[PBEsol] kesterite SnZnCu2Se4, +2% isotropic strain within the (001) plane (remark: without LO-TO splitting): top zone-centre optical mode = 215 cm⁻¹; vs experiment: unstrained SnZnCu2Se4 (I-4): highest zone-centre phonon = 236 cm⁻¹ (powder, Raman)
[MACE-MPA-0+D3(BJ) (machine-learned potential)] Au2SiTe3 (Cmc2_1): volume per atom = 28.3 Å³ per atom
[r2SCAN] Ga2AgZr (P4/mmm), +3% isotropic strain within the (001) plane: mean density of states in a window of roughly ±0.2 eV centred on EF = 0.339 states/eV per atom, average vF = 6.865 10⁵ m/s, mean biaxial stress (tension positive) = 4.468 GPa
[PBEsol] ZrAgPdAl (I-4m2), on the lattice of ZrRhPdAl: mean density of states in a window of roughly ±0.2 eV centred on EF = 0.464 states/eV per atom, average vF = 3.374 10⁵ m/s, free-carrier plasma energy averaged over all directions = 3.233 eV, Drude plasma frequency for light polarized in the basal plane = 3.552 eV, c-axis Drude plasma frequency = 2.473 eV, product of resistivity and electron mean free path, averaged over directions = 20.57 10⁻¹⁶ Ω m²
[r2SCAN] ScCoFeGe2 (I-4m2), -2.25% biaxial strain in the (001) plane (remark: without LO-TO splitting): top zone-centre optical mode = 355 cm⁻¹
[rVV10] Nb3Se2Te4 (P3m1): mean density of states in a window of roughly ±0.2 eV centred on EF = 1.093 states/eV per atom
[MACE-MPA-0 (machine-learned potential)] Bi2Li2RbK3 (Pm): VRH shear modulus G = 6.60 GPa, Hill-averaged Young's modulus = 16.97 GPa, maximum zone-centre vibrational frequency of the computational cell = 411.4 cm⁻¹, mixing energy relative to Rb2LiBi and K2LiBi in the Cmcm structure = 2.476 meV per atom, ν_VRH = 0.286, polycrystalline longitudinal sound velocity = 2.535 km s⁻¹
[HLE16] Cs3SO4F (P-43m) (remark: doubtful): harmonic mean of the directional hole effective masses = 5.559 m_0
[r2SCAN] ordered Zn0.25Cd0.75S (P-43m): κl,avg (300 K) = 11.03 W/(m K), κl,avg (300 K, no isotope scattering) = 11.68 W/(m K)
[PBEsol] NiTaP (P-6m2): elastic stiffness constant C13 = 163.0 GPa, elastic stiffness constant C33 = 318.6 GPa, elastic stiffness constant C44 = 153.1 GPa, c-axis Drude plasma frequency = 1.853 eV, product of resistivity and electron mean free path, averaged over directions = 55.37 10⁻¹⁶ Ω m², basal-plane ρλ = 55.30 10⁻¹⁶ Ω m²
[HISS] VTe2 (P-3m1), +3.6% shear strain between [1-100] and [0001]: calculated Eg = 0.00 eV
[r2SCAN] tetragonal GaAgS2: VRH shear modulus G = 20.38 GPa, Hill-averaged Young's modulus = 55.71 GPa, elastic stiffness constant C11 = 92.27 GPa, elastic stiffness constant C12 = 60.87 GPa, elastic stiffness constant C13 = 60.50 GPa, elastic stiffness constant C33 = 79.81 GPa; vs experiment: shear modulus = 19 GPa, Young's modulus = 52 GPa, C11 = 87.9 GPa (tetragonal, single crystal, 298 K), C12 = 58.4 GPa (tetragonal, single crystal, 298 K), C13 = 59.2 GPa (tetragonal, single crystal, 298 K), C33 = 75.8 GPa (chalcopyrite, Brillouin scattering)
[r2SCAN] MoN2 (Fd-3m) (remark: doubtful): heat of formation = -0.12 eV/atom
[PET-OMat-S (machine-learned potential)] PdPtNi2Ge2 (P4mm): elastic stiffness constant C44 = 34.22 GPa, ν_VRH = 0.390, polycrystalline longitudinal sound velocity = 4.481 km s⁻¹, aggregate shear-wave velocity VS = 1.903 km s⁻¹, elastic Debye temperature θD = 266.6 K
[PBEsol+D3(BJ)] GaIn3TeSeS2 (Cm): volume per atom = 26.9 Å³ per atom
[PET-OMat-S (machine-learned potential)] GaZnNiRu (F-43m): bulk modulus = 174 GPa
[r2SCAN] double perovskite TaScBa2O6 (Fm-3m): heat of formation = -3.54 eV/atom
[MS-PBEl] Sn3S4Se2 (P3m1): harmonic mean of the directional hole effective masses = 0.598 m_0
[r2SCAN] Ca2PdH4 (I4/mmm): heat of formation = -0.63 eV/atom
[SevenNet-l3i5 (machine-learned potential)] Be3CdSe3Te (R3m): softest optical mode frequency at q = 0 (negative if unstable) = 68.04 cm⁻¹
[EAM (force field)] Mg3AuAg2 (P4/mmm): volume per atom = 19.5 Å³ per atom
[PBEsol] MgZnSSe (P63mc) (remark: without LO-TO splitting): top zone-centre optical mode = 357 cm⁻¹
[HSE06] CuCoHf2Ge2 (P3m1): mean density of states in a window of roughly ±0.2 eV centred on EF = 0.186 states/eV per atom
[PET-OMat-S (machine-learned potential)] NiAs-type BaO (P63/mmc), -1.2% uniaxial strain along [1-100]: energy relative to the unstrained structure = 0.669 meV per atom, uniaxial stress (+ tensile, − compressive) = -0.803 GPa
[PBEsol] ZnZr3 (Pm-3n): softest optical mode frequency at q = 0 (negative if unstable) = 107.3 cm⁻¹, λe-ph = 0.582, electronic MFP λe (T = 300 K) = 5.553 nm
[PBEsol] Cu2ZnSiS4 (Pmn21), -1.5% biaxial strain in the (001) plane (remark: without LO-TO splitting): top zone-centre optical mode = 524 cm⁻¹
[PBEsol] CuTiGe (P-62m): heat of formation = -0.47 eV/atom
[PBEsol] GaNaSe2 (P-3m1): harmonic mean of the directional hole effective masses = 0.434 m_0, VRH shear modulus G = 23.55 GPa, Hill-averaged Young's modulus = 60.65 GPa, elastic stiffness constant C11 = 96.69 GPa, elastic stiffness constant C12 = 40.14 GPa
[PET-MAD-S 1.6+D3(BJ) (machine-learned potential)] Bi4Sb2Se3 (P-3m1), same cell size and shape as Bi4As2Se3: softest optical mode frequency at q = 0 (negative if unstable) = 27.68 cm⁻¹
[PET-OMat-S (machine-learned potential)] AuCo2Zr2 (Immm): softest optical mode frequency at q = 0 (negative if unstable) = 100.2 cm⁻¹
[r2SCAN] M'-type TaLuO4, +1.2% isotropic strain within the (100) plane: softest optical mode frequency at q = 0 (negative if unstable) = 78.95 cm⁻¹, mean clamped-ion dielectric constant = 4.376, directionally averaged long-wavelength refractive index = 2.092; vs experiment: unstrained TaLuO4 (M'-type fergusonite, P2/a, P2/c): electronic permittivity = 4.18 (ceramic, 300 K, infrared reflectivity fit)
[PET-MAD-S 1.6 (machine-learned potential)] TaH (Cccm): heat of formation = -0.18 eV/atom